First-principles data

Crystal  Symmetry  System  Theory  Remark  Result  experiment
ordered W0.5Mo0.5Si2  P4/mmm  (110) surface plane, 4.5 Å thin film  r2SCAN  -  density of states within about 0.2 eV of the Fermi energy 0.577 states/eV per atom  -
AlCoRu  I4mm  -  PBEsol  -  lowest Γ-point phonon frequency excluding acoustic modes (imaginary reported as negative) 227.3 cm-1  -
ReSTe  F-43m  (001) surface plane, 15.0 Å thin film  LDA  doubtful: it includes the strain energy of another functional's geometry  E_surf 0.83 J m-2  -
germanium(IV) selenide  P-3m1  2D sheet, 4-layer stack  PBE+D3(BJ)  -  average distance from each atom to its closest neighbor 2.572 Å; height difference Δz between the highest and lowest atoms 20.88 Å; mean layer spacing 5.947 Å  -
Sn3SSe5  P31m  sheet, 1 layer  r2SCAN+rVV10  doubtful: it includes the strain energy of another functional's geometry  formation energy -0.41 eV/atom  -
Se4SnV  P2/m  2D sheet, 2-layer stack  LDA  -  density of states within about 0.2 eV of the Fermi energy 0.493 states/eV per atom; spin polarization ratio near the Fermi energy 34.27 %; maximum local spin moment 0.818 μB  -
LiZn  -  thin film exposing the (111) face, thickness ~14 Å, Ga replacing the outermost Zn atoms  LDA (VWN)  -  computed electronic band gap 0.00 eV  -
AuAgTe4  P2/c  neutral H interstitial, 24-atom cell, from the pure elements  PET-OMAD-S (machine-learned potential)  -  formation energy E_f 0.52 eV  -
zinc-blende AlP  F-43m  (110) surface, 3.9 Å film  HSEsol  -  computed electronic band gap 3.04 eV  bulk AlP (zincblende, F-43m): band gap 2.49 eV (0 K, indirect)
Ge7Si5  P3m1  neutral vacant germanium site (site 5 of 7), supercell of 48 atoms, under silicon-rich conditions  PET-MAD-S 1.6 (machine-learned potential)  -  formation energy E_f 2.64 eV  -
Cd4S2SeTe  Pmm2  -  PBEsol  -  isotropic shear modulus μ (Hill approximation) 15.96 GPa; Young's modulus (Voigt–Reuss–Hill average) 43.57 GPa; Γ-point frequency of the computational cell's topmost phonon branch 277.8 cm-1; energy of mixing ΔE_mix (reference states: Cd4Se3Te and Cd4S3Te, both in space group Pmm2) 5.413 meV per atom; Poisson's ratio (Voigt–Reuss–Hill average) 0.365; aggregate compressional wave velocity VP 3.721 km/s  -
NO2SrTa  Pmc2_1  -  PBE  doubtful: it includes the strain energy of another functional's geometry  formation energy -2.50 eV/atom  -
BCoFe  Ima2  -  PBE  -  net magnetic moment μ 1.07 μ_B/atom  -
KSb2  C2/m  -  r2SCAN  -  unit cell dimension a 13.46 Å; unit cell dimension b 4.177 Å; lattice constant c 8.559 Å; cell angle beta (conventional cell) 103.9 deg  a = 14.055, b = 4.233, c = 7.053 Å (single crystal, 120 K, single-crystal X-ray diffraction, on the paper's own axes)
ordered In0.5Al0.5N  I-42d  (110) surface plane, 5.0 Å thin film  PBE+rVV10L  -  electron affinity 4.38 eV  -
SnTe4W  Imma  (110) surface plane, 11.1 Å thin film  r2SCAN+rVV10  doubtful: it includes the strain energy of another functional's geometry  E_surf 0.26 J m-2  -
Mg4HfTiO8  C2/m  neutral Ti-on-Mg antisite (4-fold site), 28-atom cell  HSE06  -  computed largest spacing between adjacent energy levels near the Fermi level 2.713 eV; computed gap between the highest occupied and lowest unoccupied levels 1.328 eV; net spin magnetic moment per cell 0.001 μB; maximum local spin moment 0.858 μB  -
N8SiTi5  I-4  neutral native nitrogen interstitial, relative to the pure elements, supercell of 28 atoms  SevenNet-l3i5 (machine-learned potential)  -  formation energy E_f 1.97 eV  -
CsCl-type rubidium iodide  Pm-3m  (110) surface plane, 18.5 Å thin film  HSE06  -  computed lowest direct bandgap 4.224 eV  bulk RbI (rocksalt, Fm-3m): band gap 6.1 eV
LiSbTe2  P-3m1  (10-10) surface plane, 14.8 Å thin film  HSE06  -  computed electronic band gap 1.15 eV  -
AlInN5Sc3  I4mm  (110) surface plane, 6.7 Å thin film  PBEsol  -  E_vac − E_VBM 3.90 eV  -
Hf3ZrSe3STe4  Cm  -  PBE+D3(BJ)  -  density of states within about 0.4 eV of the Fermi energy 0.223 states/eV per atom; energy of mixing ΔE_mix (reference states: Hf3ZrSe4Te4 and Hf3ZrS4Te4, both in space group Cm) 1.225 meV per atom  -
GePb  P3m1  (11-20) surface plane, 7.8 Å thin film  PBEsol  -  density of states within about 0.2 eV of the Fermi energy 0.432 states/eV per atom  -
Fe6NiPt  Fm-3m  neutral iron-on-platinum antisite, relative to the pure elements, supercell of 32 atoms  r2SCAN  doubtful: it includes the strain energy of another functional's geometry  formation energy E_f 0.91 eV  -
Ag3KSe2  C2/m  neutral vacant selenium site (site 2 of 2), 36 atoms per supercell  PBE  -  mean outward NN displacement Δr around the defect -0.542 Å; max. displacement of host atoms 1.065 Å  -
BaO6Pb2Zn3  C2  -  PBE  -  mean interatomic distance between barium and its 4 nearest neighbouring atoms 2.773 Å; mean interatomic distance between lead and its 4 nearest neighbouring atoms 2.483 Å  -
β-zirconium chloronitride  -  2D sheet, 3-layer stack  LDA  -  electron band mass 0.58 m_e  -
zirconium orthogermanate  -  thin film exposing the (001) face, ~10 Å thick  AM05  -  electron affinity 3.52 eV  -
ScGaN2  R-3m  -  PBE  -  unit cell dimension a 3.142 Å; lattice constant c 14.95 Å  -
NbW3S5Se3  Cm  -  GFN1-xTB (tight binding)  -  density of states within about 0.4 eV of the Fermi energy 0.301 states/eV per atom  -
Sc2InGaO6  R3  neutral In vacancy, 40-atom cell  PBE  -  net spin magnetic moment per cell 3 μB; maximum local spin moment 0.506 μB  -
Cd5S3Se3Zn  P3m1  neutral lithium in an interstitial position, 48 atoms per supercell  BLYP  -  computed largest spacing between adjacent energy levels near the Fermi level 0.741 eV; computed gap between the highest occupied and lowest unoccupied levels 0.000 eV  -